Compound; Space group; System; Method; Result; measured
monoclinic gallia; -; +4.5% strain applied along the [100] axis; PBEsol; calculated energy band gap 2.00 eV; unstrained Ga2O3 (C2/m): band gap = 4.8 eV
Na2GeO3; Cmc21; +1.5% biaxial strain in the (001) plane; r2SCAN; volume per atom 14.0 Å^3/atom; unstrained Na2GeO3 (Cmc21): volume = 13.83 Å³/atom (diffraction)